With optB88-vdW, we obtain for Ga3N2Sb (space group R3) a DOS within ~0.4 eV of E_F of 0.087 states/eV per atom.

With DFT (r2SCAN), we obtain for Sn5Si3 (space group P-4m2) a bulk elastic modulus of 57 GPa.

With DFT-PBEsol, we obtain for ordered LiGa1.5Al0.5In (space group Immm) a mean atomic volume of 18.4 Å³/atom.

Calculations on Li2CaAg2P2 (space group R-3m) with DFT-PBEsol yield a calculated E_g of 0.00 eV.

Calculations on ordered MgZr0.5Ti0.5O3 (space group R3) (-1.2% biaxial strain in the (11-20) plane) with GW (G0W0 from PBEsol) yield a calculated minimum direct energy gap of 5.850 eV.

With DFT (r2SCAN), we obtain for Sn4Ni3 (space group C2/m) (+1.5% shear strain between [001] and [010]) a DOS within ~0.2 eV of E_F of 0.388 states/eV per atom, a ΔE vs. the undeformed cell of 0.755 meV/atom and a τ of 0.930 GPa.

With DFT-PBEsol, we obtain for Ga4Pb4GeS12 (space group P-421c) (+1.2% biaxial strain in the (001) plane) a mean atomic volume of 23.3 Å³/atom. As measured, unstrained Ga4Pb4GeS12 (P-421c) has a volume of 23.43 Å³/atom (293 K, diffraction).

Calculations on palladium monogermanide (space group P63/mmc) with hybrid DFT (HSE06) yield a DOS within ~0.2 eV of E_F of 0.321 states/eV per atom, a mean magnitude of the group velocity on the Fermi surface of 10.01 10⁵ m/s, a G_H of 24.70 GPa, a Hill-averaged Young's modulus of 69.90 GPa, an E − E(Pnma) of 106.7 meV/atom and an isotropic Poisson ratio (VRH) of 0.415.

With DFT (LDA), we obtain for ordered CsPbI0.75Cl2.25 (space group Pm) (+3% biaxial strain in the (100) plane, other dimensions held) a calculated minimum direct energy gap of 2.472 eV.

With hybrid DFT (HSE06), we obtain for NiPtHf2Si2 (space group R3m) a calculated E_g of 1.19 eV.

With DFT (r2SCAN), we obtain for CrB-type scandium monosilicide (+1% biaxial strain in the (100) plane) a d_max from Sc to its first coordination shell of 2.962 Å and an out-of-plane strain normal to (100) of -0.664 %.

Calculations on C4H8N3O4As (space group P1) with rVV10 yield a lowest zone-center optical phonon frequency (negative if imaginary) of 60.65 cm^-1.

With MACE-MPA-0 (machine-learned potential), we obtain for ordered MgGe0.5Si0.5O3 (space group Cc) (-2.4% uniaxial strain along [001]) a mean atomic volume of 10.8 Å³/atom.

With DFT (r2SCAN), we obtain for SnAlAuSe4 (space group P1) a reflectance (589 nm) of 29.16 %, a real refractive index (589 nm) of 2.947, an absorption index k at 589 nm of 1.030, a real refractive index (193 nm) of 1.919 and an absorption index k at 193 nm of 1.911.

Calculations on Al3Mn2RhHf3 (space group P-62m) with DFT-PBEsol yield an elastic stiffness c13 of 117.0 GPa, an elastic stiffness c33 of 130.8 GPa, an elastic stiffness c44 of 85.29 GPa, a maximum spin magnetic moment on a single atom of 1.544 Bohr magnetons, an isotropic Poisson ratio (VRH) of 0.338 and a longitudinal wave velocity of the polycrystalline aggregate of 4.464 km s⁻¹.

With rVV10, we obtain for C12H16Cl4N2O6Pt (space group P-1) (at 8 GPa) (remark: doubtful: the cell isn't fully relaxed) a lowest zone-center optical phonon frequency (negative if imaginary) of 63.92 cm^-1.

Calculations on ordered In0.125Ga0.875Se0.875S0.125 (space group P3m1) (at 4.5 GPa) with r2SCAN+D3(BJ) yield a mean atomic volume of 22.3 Å³/atom.

With hybrid DFT (HSE06), we obtain for PtRhV4 (space group F-43m) (+3.6% biaxial strain in the (001) plane) a DOS within ~0.2 eV of E_F of 0.465 states/eV per atom.

With revM06, we obtain for Mn2GeBr6 (space group P-31c) a calculated E_g of 5.62 eV.

With r2SCAN+D3(BJ), we obtain for HfSnBr6 (space group C2/m) a G_H of 10.00 GPa, a Hill-averaged Young's modulus of 25.41 GPa and an isotropic Poisson ratio (VRH) of 0.271.

Calculations on cobalt monogermanide (space group P63/mmc) (started as wurtzite) with DFT (r2SCAN) yield a DOS within ~0.2 eV of E_F of 0.911 states/eV per atom, a mean magnitude of the group velocity on the Fermi surface of 3.338 10⁵ m/s and an E − E(C2/m) of 481.1 meV/atom.

Calculations on NbMoAuAl5 (space group Pmm2) with r2SCAN-L yield a mean atomic volume of 15.6 Å³/atom.

Calculations on barium metaniobate (space group Pmma) (-1.6% biaxial strain in the (010) plane) with PET-MAD-S 1.6+D3(BJ) (machine-learned potential) yield a ΔE vs. the undeformed cell of 7.334 meV/atom and a mean in-plane stress σ_∥ (positive = tensile) of -5.463 GPa.

Calculations on CaAl2Te4 (space group I422) (+3% biaxial strain in the (110) plane) with PET-OMAD-S (machine-learned potential) yield a ΔE vs. the undeformed cell of 11.06 meV/atom and a mean in-plane stress σ_∥ (positive = tensile) of 1.837 GPa.

Calculations on Ni2Y2O7 (space group Fd-3m) with hybrid DFT (HSE06) yield an isotropic Poisson ratio (VRH) of 0.254, a longitudinal wave velocity of the polycrystalline aggregate of 8.104 km s⁻¹, a transverse sound velocity v_t of the polycrystalline aggregate of 4.654 km s⁻¹ and a Debye temperature Θ_D from the average sound velocity of 701.2 K.

Calculations on trifluoromethyl iodide (space group Cmc21) (-0.75% biaxial strain in the (010) plane) with r2SCAN+D3(BJ) yield a calculated E_g of 3.49 eV.

Calculations on Ga2MgTe4 (space group Ama2) with DFT-PBEsol yield a Debye temperature Θ_D from the average sound velocity of 176.0 K.

Calculations on Al3CuRh4 (space group Pmmm) (at 1.5 GPa) with DFT-PBEsol yield a mean atomic volume of 12.9 Å³/atom.

Calculations on AuCu6In (space group P-6m2) with DFT (r2SCAN) yield a DOS within ~0.2 eV of E_F of 0.217 states/eV per atom.

With hybrid DFT (HSE06), we obtain for Ti6C3S2 (space group C2/m) a mean atomic volume of 12.9 Å³/atom.

With DD-r2SCANH, we obtain for langasite-type Sr3Al3Si2NbO14 a calculated E_g of 7.25 eV.

Calculations on MgLaNi2P2 (space group P-3m1) with DFT-PBEsol yield a mean atomic volume of 15.6 Å³/atom.